DFT results

rock-salt MgSe in Fm-3m, +1.8% shear strain between [110] and [001] by DFT-PBEsol => bulk elastic modulus 65 GPa; vs experimental value: MgSe (Fm-3m): bulk modulus = 62.8 GPa (powder, energy-dispersive X-ray diffraction under pressure)
YScNi₂Bi₂ in P4̄m2 by DFT-PBEsol => bulk elastic modulus 94 GPa
NaLi₃ in Fm3̄m by DFT-PBE => bulk elastic modulus 12 GPa
Li₂ZrN₂ (lithium zirconium nitride) in P3̄m1, -1.6% biaxial strain in the (0001) plane by DFT-PBEsol => bulk elastic modulus 150 GPa